First-principles data

Crystal	Space group	Method	Remark	Result	observed
Co5O6	C2/m	r2SCAN+U+rVV10	the magnetic order is undecided	largest site-resolved magnetic moment 2.57 μB; J<sub>s</sub> 0.76 T; abs(P(E<sub>F</sub>)) 100 %; E(lowest non-FM order) − E(FM) -18 meV per magnetic atom	-
HfFe	Pm-3m	r²SCAN	-	formation enthalpy -0.13 eV per atom	-
Eu<sub>2</sub>CdN<sub>2</sub>	I4/mmm	r²SCAN	-	volume per atom 17.7 Å³ per atom	-
LiSrAgTe<sub>2</sub>	P2/m	r²SCAN	-	electronic part of the relative permittivity at the r²SCAN level 6.31	-
Li2MnIn	Fm-3m	r²SCAN	-	formation enthalpy -0.15 eV per atom	-
IrAsS	Pca2<sub>1</sub>	r²SCAN	-	net magnetic moment μ 0.00 Bohr magnetons per atom	-
sodium ferrite	I-42d	r2SCAN+U	-	decomposition energy ΔE<sub>d</sub> (compound minus competing phases) 14 meV/atom	-
CuCo<sub>2</sub>S<sub>3</sub>	Imm2	r²SCAN	-	calculated electronic band gap 0.00 eV	-
NaMg<sub>4</sub>CuAg<sub>4</sub>	P4/m	r²SCAN	-	mass per unit volume 5.60 g/cc; atomization energy per atom 2.44 eV per atom; total density of states (TDOS) at E<sub>F</sub> 0.294 per eV per atom	-
La<sub>2</sub>Bi<sub>2</sub>Ti<sub>3</sub>O<sub>12</sub>	Imm2	r²SCAN	-	formation enthalpy -2.99 eV per atom	-
NaN3	C2/m	r²SCAN	-	bulk modulus K 26 GPa	bulk modulus 17.56 GPa (equation of state)
sodium tetrafluoroferrate	P2<sub>1</sub>/c	r²SCAN	-	formation enthalpy -2.77 eV per atom	-